DFT results

Task: estimate the DFT-r2SCAN result for TaNbCN [R3m, no. 160].
Answer: ρ_calc 11.24 g/cm^3, atomisation energy per atom 7.61 eV per atom and N(E_F) 0.40 per eV per atom

Task: estimate the DFT-r2SCAN result for Co2Be3Si [I4/mmm, no. 139].
Answer: net spin moment 0.10 μB/atom

Q: What does r²SCAN+rVV10 give for Sn16ICl8F55 [P4mm, no. 99]?
A: The net spin moment is 0.00 μB/atom.

Task: estimate the r²SCAN+rVV10 result for Sr3O2Cl2 [R-3m, no. 166].
Answer: V/N 22.1 Å³ per atom

Task: estimate the r²SCAN+U result for MnAsO4 [C2/c, no. 15] (element: Li).
Answer: mean potential for lithium intercalation 3.55 V and Li insertion capacity 133 mAh/g

In the lab, ZnSO4 (Pnma) shows a formation enthalpy of -983 kJ/mol (powder, standard thermochemical table).
Q: What does DFT-PBE give for ZnSO4 [Pc, no. 7]?
A: The formation energy from the elements is -1.41 eV per atom.

Q: What does DFT-HSE06 give for CuZn2InS4 [P-4m2]?
A: The net spin moment is 0.00 μB/atom.

Q: What does DFT-r2SCAN give for NpGa6 [P4bm, no. 100]?
A: The V/N is 19.4 Å³ per atom.